| Compound | Space group | System | Method | Result | observed |
|---|---|---|---|---|---|
| WMoO6 | Pmma | +1% biaxial strain in the (100) plane | PBE | lattice constant a 7.530 Å; lattice constant b 7.614 Å; lattice constant c 4.108 Å; density 5.299 g/cm³; mean distance to the nearest neighbour 1.826 Å; shortest distance from O to its first shell of neighbours 1.713 Å | - |
| CaCoNiAs2 | I-4m2, #119 | -2% biaxial strain parallel to (110) | PBEsol | lattice constant a 4.007 Å; lattice constant c 9.815 Å; density 6.490 g/cm³; mean distance to the nearest neighbour 2.461 Å; shortest distance from Ni to its first shell of neighbours 2.312 Å; longest distance from Ni to its first shell of neighbours 2.312 Å | - |
| orthorhombic TiNiSi | Pnma, #62 | -1.5% biaxial strain parallel to (100) | PBE | lattice constant a 6.231 Å; lattice constant b 3.609 Å; lattice constant c 6.924 Å; density 5.744 g/cm³; mean distance to the nearest neighbour 2.380 Å; shortest distance from Ni to its first shell of neighbours 2.282 Å | TiNiSi (Pnma): a = 6.139 Å (powder, Guinier X-ray diffraction, on the paper's own axes) |
| CaHf2W2S6 | P4/mmm | - | PBEsol | lattice constant a 4.789 Å; lattice constant c 9.104 Å; density 7.611 g/cm³; mean distance to the nearest neighbour 2.500 Å; shortest distance from Ca to its first shell of neighbours 3.211 Å; longest distance from Ca to its first shell of neighbours 3.386 Å | - |
| CaCdAsI | Pmm2 | - | PBEsol | lattice constant a 4.586 Å; lattice constant b 4.877 Å; lattice constant c 6.661 Å; density 3.948 g/cm³; mean distance to the nearest neighbour 2.745 Å; shortest distance from Cd to its first shell of neighbours 2.541 Å | - |
| ZnSn3O4 | P4mm, #99 | at 1.5 GPa | r2SCAN+rVV10 | lattice constant a 3.801 Å; lattice constant c 8.987 Å; density 6.210 g/cm³; mean distance to the nearest neighbour 2.121 Å; shortest distance from Sn to its first shell of neighbours 2.190 Å; longest distance from Sn to its first shell of neighbours 2.236 Å | - |
| wurtzite MgTe | P63mc, #186 | - | PBEsol | lattice constant a 4.562 Å; lattice constant c 7.414 Å; density 3.775 g/cm³; mean distance to the nearest neighbour 2.788 Å; shortest distance from Mg to its first shell of neighbours 2.788 Å; longest distance from Mg to its first shell of neighbours 2.794 Å | a = 4.54, c = 7.39 Å (wurtzite, 298 K), density = 3.85 g/cm³ (wurtzite) |
| HfSeTe | P3m1, #156 | +3% uniaxial deformation along [1-100] | PBE+D3(BJ) | lattice constant a 3.874 Å; lattice constant c 6.338 Å; density 7.903 g/cm³; mean distance to the nearest neighbour 2.735 Å; shortest distance from Te to its first shell of neighbours 2.880 Å; longest distance from Te to its first shell of neighbours 2.903 Å | - |
| Mg3PAs | Pmm2, #25 | +1% biaxial strain parallel to (001) | PBEsol | lattice constant a 4.274 Å; lattice constant b 4.377 Å; lattice constant c 6.164 Å; density 2.575 g/cm³; mean distance to the nearest neighbour 2.619 Å; shortest distance from P to its first shell of neighbours 2.594 Å | - |
| MnNiTi2O6 | R3 | - | PBE+U | lattice constant a 5.133 Å; lattice constant c 14.18 Å | - |
| CdI2-type PtO2 | - | - | r2SCAN+rVV10 | lattice constant a 3.134 Å; lattice constant c 4.014 Å; density 11.04 g/cm³; mean distance to the nearest neighbour 2.035 Å | a = 3.1, c = 4.16 Å (powder), density = 10.2 g/cm³ |
| Cd5ZnS5Se | P3m1, #156 | at 0.5 GPa | PBE | lattice constant a 4.148 Å; lattice constant c 20.45 Å; density 4.723 g/cm³; mean distance to the nearest neighbour 2.531 Å; shortest distance from Zn to its first shell of neighbours 2.477 Å; longest distance from Zn to its first shell of neighbours 2.477 Å | - |
| HfTiSi2 | Pmc21, #26 | -2.4% uniaxial deformation along [100] | PBEsol | lattice constant a 3.608 Å; lattice constant b 5.125 Å; lattice constant c 6.761 Å; density 7.506 g/cm³; mean distance to the nearest neighbour 2.504 Å; shortest distance from Hf to its first shell of neighbours 2.610 Å | - |
| MoReS4 | P-3m1, #164 | at 1 GPa | PBE+D3(BJ) | lattice constant a 3.130 Å; lattice constant c 23.66 Å; density 6.793 g/cm³; mean distance to the nearest neighbour 2.393 Å; shortest distance from S to its first shell of neighbours 2.382 Å; longest distance from S to its first shell of neighbours 2.413 Å | - |
| Ti2CN | Pmmn, #59 | - | r2SCAN | lattice constant a 3.028 Å; lattice constant b 4.278 Å; lattice constant c 6.074 Å; density 5.139 g/cm³; mean distance to the nearest neighbour 2.127 Å; shortest distance from N to its first shell of neighbours 2.139 Å | - |
| BiMn2SbO6 | Cmcm | - | PBE+U | lattice constant a 8.367 Å; lattice constant b 13.44 Å; lattice constant c 5.707 Å | - |
| NaIn2 | I4/mmm, #139 | - | PBEsol | lattice constant a 3.282 Å; lattice constant c 14.22 Å; density 5.476 g/cm³; mean distance to the nearest neighbour 3.239 Å | - |
| InAlO3 | Pm-3m | at 4 GPa | PBEsol | lattice constant a 3.654 Å; density 6.462 g/cm³; mean distance to the nearest neighbour 1.978 Å; shortest distance from O to its first shell of neighbours 1.827 Å; longest distance from O to its first shell of neighbours 1.827 Å; change in volume -1.926 % | - |
| LiCo2GaO4 | C2/m, #12 | - | PBEsol | lattice constant a 11.00 Å; lattice constant b 2.827 Å; lattice constant c 5.057 Å; density 5.699 g/cm³; mean distance to the nearest neighbour 1.931 Å; β of the conventional cell 106.6 ° | - |
| CSiO4 | I41md, #109 | +2.4% uniaxial deformation along [110] | r2SCAN | lattice constant a 5.526 Å; lattice constant c 7.476 Å; density 3.030 g/cm³; mean distance to the nearest neighbour 1.413 Å; shortest distance from C to its first shell of neighbours 1.160 Å; longest distance from C to its first shell of neighbours 1.160 Å | - |
| MnFe4Pt2Ni3 | Pm, #6 | +1% uniaxial deformation along [010] | PBE | lattice constant a 6.347 Å; lattice constant b 2.693 Å; lattice constant c 7.679 Å; density 11.04 g/cm³; mean distance to the nearest neighbour 2.525 Å; shortest distance from Ni to its first shell of neighbours 2.520 Å | - |
| W3GeSi5 | Cm | +3% uniaxial strain along [010] | r2SCAN | lattice constant a 12.02 Å; lattice constant b 4.708 Å; lattice constant c 4.529 Å; density 10.07 g/cm³; mean distance to the nearest neighbour 2.579 Å; shortest distance from W to its first shell of neighbours 2.585 Å | - |
| SrLu2MnF10 | I4/mmm, #139 | - | PBE+U | lattice constant a 7.981 Å; lattice constant c 11.30 Å | - |
| AlGa3Sb4 | P3m1 | at 4 GPa | PBE | lattice constant a 4.278 Å; lattice constant c 14.09 Å; density 5.377 g/cm³; mean distance to the nearest neighbour 2.625 Å; shortest distance from Ga to its first shell of neighbours 2.623 Å; longest distance from Ga to its first shell of neighbours 2.633 Å | - |
| Zr4Al3C6 | P63/mmc, #194 | +1.5% uniaxial deformation along [0001] | r2SCAN | lattice constant a 3.340 Å; lattice constant c 33.54 Å; density 5.310 g/cm³; mean distance to the nearest neighbour 2.176 Å; shortest distance from C to its first shell of neighbours 1.928 Å; longest distance from C to its first shell of neighbours 2.409 Å | - |
| PtSSe | - | atomically thin sheet | PBE | lattice constant a 3.659 Å; mean distance to the nearest neighbour 2.456 Å; height between the outermost atoms 2.546 Å | - |
| Ga5Al3N8 | Cm, #8 | - | PBE | lattice constant a 11.02 Å; lattice constant b 6.368 Å; lattice constant c 5.168 Å; density 4.960 g/cm³; mean distance to the nearest neighbour 1.921 Å; β of the conventional cell 90.04 ° | - |
| Mo2Co | Fm-3m, #225 | at 3 GPa | LDA | lattice constant a 5.611 Å; density 9.433 g/cm³; mean distance to the nearest neighbour 2.429 Å; shortest distance from Mo to its first shell of neighbours 2.429 Å; longest distance from Mo to its first shell of neighbours 2.429 Å; change in volume -1.200 % | - |
| WMoSe2Te2 | P21/m, #11 | +2.25% uniaxial deformation along [100] | PBE+D3(BJ) | lattice constant a 6.399 Å; lattice constant b 3.272 Å; lattice constant c 13.20 Å; density 8.454 g/cm³; mean distance to the nearest neighbour 2.612 Å; shortest distance from Se to its first shell of neighbours 2.499 Å | - |
| WVS3Se | P3m1, #156 | - | PBE+D3(BJ) | lattice constant a 3.177 Å; lattice constant c 12.10 Å; density 6.434 g/cm³; mean distance to the nearest neighbour 2.393 Å; shortest distance from W to its first shell of neighbours 2.411 Å; longest distance from W to its first shell of neighbours 2.413 Å | - |
| HfTi3O8 | C222 | - | r2SCAN | lattice constant a 5.409 Å; lattice constant b 9.873 Å; lattice constant c 5.416 Å; density 5.168 g/cm³; mean distance to the nearest neighbour 1.941 Å | - |
| Pt2PdNiGe4 | Pm | at 1.5 GPa | PBE | lattice constant a 5.671 Å; lattice constant b 3.647 Å; lattice constant c 6.126 Å; density 11.09 g/cm³; mean distance to the nearest neighbour 2.462 Å | - |